Calculated properties

Crystal  Symmetry  System  measured  Theory  Remark  Result
CdZnO2  P3m1  +2.4% biaxial strain in the (0001) plane  -  PBE+D3(BJ)  doubtful: so small a gap may close between the k-points  theoretical band gap 0.07 eV
rhenium boride Re3B  Cmcm, orthorhombic  P = 20 GPa  Re3B (Cmcm) at ambient pressure: band gap = 0 eV (a metal, no gap)  DFT (PBEsol)  -  theoretical band gap 0.00 eV
SbB7N8  Cm, monoclinic  -1.5% [010] uniaxial strain  -  GFN1-xTB (tight binding)  -  cell volume per atom 10.9 A^3/atom
rhombohedral BTO  -  under biaxial strain of +3% in the (0001) plane, other dimensions fixed  -  DFT (PBE)  -  elastic strain energy 18.82 meV per atom; avg. in-plane stress (+ = tension) 6.685 GPa
Cd2YNbO6  Cc  -  -  DFT (r2SCAN)  -  theoretical band gap 3.10 eV
strontium scandium tantalum oxide Sr2ScTaO6  P4/mmm, tetragonal  -  -  DFT (r2SCAN)  -  cell volume per atom 13.4 A^3/atom
boron nitride  P-6m2, hexagonal  relaxed from the WC structure type  -  rev-vdW-DF2  -  density of states N(E) averaged over approximately E_F ± 0.2 eV 0.219 states/eV per atom; Fermi velocity averaged over the Fermi surface 8.609 10⁵ m/s; energy difference ΔE with respect to the P-6m2 phase 2536 meV per atom
tin germanide SnGe  P6_3mc, hexagonal  -  -  PET-OMAD-S (machine-learned potential)  -  energy difference ΔE with respect to the P2/c phase -63.34 meV per atom
copper cadmium zinc oxide CuCdZn4O6  Cm, monoclinic  -  -  DFT (PBE)  -  theoretical band gap 0.00 eV
B20-type manganese monogermanide  -  +0.75% (001) biaxial strain  unstrained MnGe (P213): band gap = 0 eV (a metal, no gap)  DFT (PBE)  -  theoretical band gap 0.00 eV
WAsI  P-6m2, hexagonal  P = 1 GPa  -  DFT (r2SCAN)  -  density of states N(E) averaged over approximately E_F ± 0.2 eV 0.756 states/eV per atom
Ge5STe4  I4/mmm  -  -  DFT-LDA  doubtful: the gap is so narrow that the bands may be crossed or inverted  theoretical minimum vertical band gap 0.048 eV
indium aluminum gallium arsenide InAlGa2As4  Cm, monoclinic  at the lattice parameters of InAlGa2P4  -  DFT (PBE)  -  theoretical band gap 0.85 eV
rock-salt titanium carbide  Fm-3m, cubic  +1% [001] uniaxial strain  -  DFT (PBE)  -  lowest zone-center optical phonon frequency (negative if imaginary) 490.3 cm⁻¹
chromium gallium phosphide Cr3GaP  Pm-3m, cubic  -  -  DFT (PBE)  doubtful  ΔE_f 0.37 eV atom⁻¹
Hf4Zr3Sn intermetallic  Pmm2, orthorhombic  -0.5% [010] uniaxial strain  -  MACE-MPA-0 (machine-learned potential)  -  elastic strain energy 0.231 meV per atom; σ_uniaxial (tensile > 0) -0.653 GPa
Cu2NiSn  F-43m  -  -  DFT (PBEsol)  -  a-axis lattice constant 5.970 Å; crystal density 9.507 g/cm3; average nearest-neighbor distance ⟨d_NN⟩ 2.585 Å
magnesium tin telluride MgSnTe2  P4/mmm, tetragonal  -  -  revPBE  -  cell volume per atom 30.5 A^3/atom
titanium dioxide  P3_121, trigonal  -  TiO2 (TiO2(B)): band gap = 3.0 eV (n-type)  GFN1-xTB (tight binding)  -  theoretical band gap 3.13 eV
TaRuCoTi intermetallic  P4mm, tetragonal  -  -  DFT (PBE)  -  ΔE_f -0.40 eV atom⁻¹
NbReS4  P-6m2  -  -  r²SCAN+rVV10  -  magnetic moment per atom 0.08 μB per atom
alpha-ferric phosphate  -  -  FePO4 (Pnma): ordered moment = 4.15 μB (for Fe, at 2 K, by neutron diffraction, on a powder)  B3LYP  not the ground state  largest atomic spin magnetic moment 4.139 μB
Ga4N2PAs  I-42m, tetragonal  -  -  PET-MAD-S 1.6 (machine-learned potential)  -  cell volume per atom 16.0 A^3/atom
Pb2Sn2I7Br  -  nanosheet, under an in-plane biaxial strain of +2%  -  hybrid DFT (HSE06)  -  theoretical minimum vertical band gap 3.131 eV
hafnium osmium silicide HfOsSi  P-62m, hexagonal  +2.4% [11-20] uniaxial strain  -  DFT (PBEsol)  -  elastic strain energy 8.496 meV per atom; σ_uniaxial (tensile > 0) 7.316 GPa
Ga2Al2SbAs3  R3m  -  -  DFT (PBEsol)  -  reciprocal of the direction-averaged inverse hole effective mass 0.093 mₑ
indium aluminum nitride In7AlN8  Pm, monoclinic  under biaxial strain of +1% in the (001) plane, other dimensions fixed  -  rSCAN  -  theoretical band gap 0.33 eV
zinc-blende cadmium sulphide  F-43m, cubic  -  band gap = 2.4 eV (zincblende, 300 K, direct)  HSE03  -  theoretical minimum vertical band gap 1.874 eV
fluorite CdF2  Fm-3m  +1.6% biaxial strain in the (111) plane  unstrained CdF2 (Fm-3m): smallest direct gap = 8.4 eV  DFT-LDA  -  theoretical minimum vertical band gap 3.227 eV
hcp zinc  -  P = 5 GPa  Zn (P63/mmc) at ambient pressure: volume = 15.21 Å³/atom (diffraction)  SCAN  -  cell volume per atom 13.5 A^3/atom
LiRhAl2 intermetallic  Fm-3m, cubic  +2% (001) biaxial strain  -  DFT (PBE)  -  density of states N(E) averaged over approximately E_F ± 0.2 eV 0.382 states/eV per atom; Fermi velocity averaged over the Fermi surface 7.939 10⁵ m/s; elastic strain energy 3.760 meV per atom; avg. in-plane stress (+ = tension) 2.381 GPa
FeNi6Al intermetallic  P4/mmm, tetragonal  -  -  SevenNet-0 (machine-learned potential)  -  VRH shear modulus G 57.62 GPa; Young's modulus (Voigt–Reuss–Hill average) 156.7 GPa; elastic modulus C11 283.3 GPa; elastic modulus C12 107.8 GPa; elastic modulus C13 165.8 GPa; elastic modulus C33 231.1 GPa